Computed values

crystal, symmetry, system, method, result, observed
Hf1 Ru2 Si1, Fm3̄m, temperature: 300, DFT (r2SCAN), κ_L along c at 300 K (r2SCAN-BTE) 16.04 W m-1 K-1, -
Mg1 Sb4 Zn3, P2₁, temperature: 300, DFT (r2SCAN), κ_L along c at 300 K (r2SCAN-BTE) 1.61 W m-1 K-1, -
half-Heusler ZrPdPb, -, temperature: 300, DFT (r2SCAN), κ_L along c at 300 K (r2SCAN-BTE) 10.04 W m-1 K-1, -
Al3 Ga1 Sb4, P4̄3m, temperature: 300, r²SCAN+rVV10, κ_L along c at 300 K (r2SCAN-BTE) 40.93 W m-1 K-1, -
Al1 B1 O3, C2/c, temperature: 300, DFT (r2SCAN), κ_L along c at 300 K (r2SCAN-BTE) 39.81 W m-1 K-1, -
LiGaO2, I-42d, temperature: 300, DFT (r2SCAN), κ_L along c at 300 K (r2SCAN-BTE) 32.35 W m-1 K-1, "LiGaO2 (Pna21): thermal conductivity 17 W/(m K) (single crystal, 295 K, 3-omega)"
tetragonal GeS2, I-42d, temperature: 300, r²SCAN+rVV10, κ_L along c at 300 K (r2SCAN-BTE) 9.38 W m-1 K-1, -
Pb1 Te2 Zn1, R3m, temperature: 300, r²SCAN+rVV10, κ_L along c at 300 K (r2SCAN-BTE) 1.16 W m-1 K-1, -
LiSi2As3, Cmc21, temperature: 300, r²SCAN+rVV10, κ_L along c at 300 K (r2SCAN-BTE) 15.39 W m-1 K-1, -
Cs3VTe4, Pnma, temperature: 300, r²SCAN+rVV10, κ_L along c at 300 K (r2SCAN-BTE) 0.18 W m-1 K-1, -
Cs2 P3 Rb3 Sn1, P2₁/c, temperature: 300, r²SCAN+rVV10, κ_L along c at 300 K (r2SCAN-BTE) 0.38 W m-1 K-1, -
BeGaNS, P3m1, "temperature: 300, grain: 20", DFT (r2SCAN), κ_L along c at 300 K (r2SCAN-BTE) 32.68 W m-1 K-1, -
Ag2 Hg1 Si1 Te4, I4̄, temperature: 300, DFT (r2SCAN), κ_L along c at 300 K (r2SCAN-BTE) 0.47 W m-1 K-1, -
Mg1 Te1, Fm3̄m, temperature: 300, r²SCAN+rVV10, κ_L along c at 300 K (r2SCAN-BTE) 5.14 W m-1 K-1, -
Ca1 Mg3 O4, Pm3̄m, temperature: 300, DFT (r2SCAN), κ_L along c at 300 K (r2SCAN-BTE) 13.06 W m-1 K-1, -
La1 O4 Ta1, Pna2₁, temperature: 300, DFT (r2SCAN), κ_L along c at 300 K (r2SCAN-BTE) 2.25 W m-1 K-1, -
Al1 La2 O6 Sc1, P2₁/c, temperature: 300, DFT (r2SCAN), κ_L along c at 300 K (r2SCAN-BTE) 4.13 W m-1 K-1, -
sulvanite-type Cu₃TaSe₄, -, temperature: 300, DFT (r2SCAN), κ_L along c at 300 K (r2SCAN-BTE) 5.66 W m-1 K-1, -
Ca2WRe2O12, C2/c, temperature: 300, DFT (r2SCAN), κ_L along c at 300 K (r2SCAN-BTE) 1.28 W m-1 K-1, -
Rb9In4As7, P-1, temperature: 300, DFT (r2SCAN), κ_L along c at 300 K (r2SCAN-BTE) 0.35 W m-1 K-1, -
ScSbO4, I41md, temperature: 300, DFT (r2SCAN), κ_L along c at 300 K (r2SCAN-BTE) 22.10 W m-1 K-1, -
Al3 Ga1 O6, Cm, "temperature: 300, grain: 20", DFT (r2SCAN), κ_L along c at 300 K (r2SCAN-BTE) 23.14 W m-1 K-1, -
LaSm3O4Te2, P4mm, temperature: 300, DFT (r2SCAN), κ_L along c at 300 K (r2SCAN-BTE) 1.95 W m-1 K-1; r2SCAN gain in phonon thermal conductivity at 300 K with all elements monoisotopic 1.8 %, -
Bi2 Mg1 Te4, R3̄m, -, r²SCAN+rVV10, "κ_L along c at 300 K (r2SCAN-BTE) 0.63 W m-1 K-1; Λ_50 at 300 K (phonon BTE, r2SCAN) 17.8 nm; r2SCAN-BTE orientationally averaged lattice thermal conductivity at 300 K in the isotopically pure limit 1.46 W m-1 K-1; four-phonon contribution to the total scattering rate of heat-carrying phonons at 300 K (BTE, r2SCAN) 9.2 %", -